r²SCAN+rVV10 predicts that C₁₄H₂₄Sn₂ [C2/m, no. 12] has an E_form of -0.03 eV per atom. MS2 gives nickelphosphide (trinickel phosphide) (uniaxial ε_[001] = +2.4%, ε⊥ = 0) an electronic density of states near the Fermi level (within about 0.4 eV) of 0.653 states/eV per atom. SevenNet-l3i5 (machine-learned potential) predicts that Ba7Bi3O2 [I4/mmm] (remark: without LO-TO splitting) has a highest phonon wavenumber at q = 0 (without LO–TO splitting) of 206 cm⁻¹. PBEsol predicts that Ag₃CrF₇ [Cm, no. 8] has a magnetic moment of 0.18 Bohr magnetons per atom. MACE-MPA-0 (machine-learned potential) predicts that Y₅NiSe₄ [I4/m, no. 87] (+0.8% (001) biaxial strain) has a cell volume per atom of 24.5 Å^3/atom. LDA+U+SOC gives CmCl₃ [P6₃/m, no. 176] a maximum spin magnetic moment on a single atom of 6.421 μ_B and a highest atom-resolved orbital moment mL in absolute value of 0.110 μ_B. PBEsol predicts that Cd₃Be₂S₃Te₂ [I-4m2, no. 119] (remark: doubtful) has a directionally averaged hole effective mass (harmonic mean) of 0.580 m0. r2SCAN gives PbZrS3 [Pm-3m] (remark: doubtful) a directionally averaged hole effective mass (harmonic mean) of 0.784 m0. r2SCAN predicts that Y₃C₂ [R-3m, no. 166] has an E_form of -0.49 eV per atom. HSE06+D3 predicts that COS (carbon oxysulfide) [R3m, no. 160] (at 2 gigapascals) has a cell volume per atom of 18.5 Å^3/atom. r2SCAN predicts that TiNbC2 [P4/mmm] has a cell volume per atom of 10.7 Å^3/atom. PBEsol+SOC gives Ag₂CuF₄ [Cmce, no. 64] a maximum spin magnetic moment on a single atom of 0.641 μ_B and a highest atom-resolved orbital moment mL in absolute value of 0.065 μ_B. r2SCAN gives CaAu₂Sn₇ [I4/mmm, no. 139] a D_calc of 8.005 g/cm3, a nearest-neighbor distance averaged over all atoms of 2.998 Å, a unit-cell parameter a of 4.702 Å, a c of 23.74 Å and a mean distance between the gold site and the 8 closest atoms of 2.917 Å. r2SCAN gives HfPd₆Al [Amm2, no. 38] an electronic density of states near the Fermi level (within about 0.4 eV) of 0.434 states/eV per atom. MACE-MPA-0 (machine-learned potential) gives CaHfS3 [R-3] a cell volume per atom of 23.9 Å^3/atom. PBEsol gives Zn₂Pb₃SnS₆ [P3m1, no. 156] (at the lattice parameters of Cd₂Pb₃SnS₆) a theoretical minimum direct band gap of 0.590 eV. rMS-RPBEl gives ordered In₀.₆Al₀.₄As₀.₄Sb₀.₆ [R3m, no. 160] a theoretical E_gap of 0.00 eV. PET-OMat-S (machine-learned potential) predicts that FePd4Si2 [R-3m] has a bulk modulus B0 of 152 GPa. MACE-MPA-0 (machine-learned potential) predicts that CuTlTe2 [P-4m2] (remark: without LO-TO splitting) has a highest phonon wavenumber at q = 0 (without LO–TO splitting) of 146 cm⁻¹. MN12-SX predicts that LiSeAsS [Cm, no. 8] (+1% (100) biaxial strain) has a theoretical minimum direct band gap of 1.100 eV and a 50th-percentile optical transition energy of 1.874 eV. CHGNet 0.3.0 (machine-learned potential) gives LaRuSbO₆ [P312, no. 149] a G_VRH of 31.40 GPa, a modulus of elasticity (Hill average) of 86.73 GPa, a C11 of 201.7 GPa, a C12 of 132.3 GPa, a C13 of 97.25 GPa and a C33 of 117.0 GPa. MACE-MPA-0 (machine-learned potential) predicts that Ni₂PdCuIn₂ [P3m1, no. 156] (remark: without LO-TO splitting) has a highest phonon wavenumber at q = 0 (without LO–TO splitting) of 197 cm⁻¹. HSE06 gives Cu3Au-type PdCu₃ (under uniaxial strain of -1% in the [111] direction) a cell volume per atom of 12.8 Å^3/atom. In experiments on unstrained PdCu3 (Pm-3m), the volume is 12.56 Å³/atom (diffraction). r²SCAN+rVV10 predicts that L12 Fe3Ga [Pm-3m] (-2.25% uniaxial strain along [111]) has a magnetic moment of 1.80 Bohr magnetons per atom.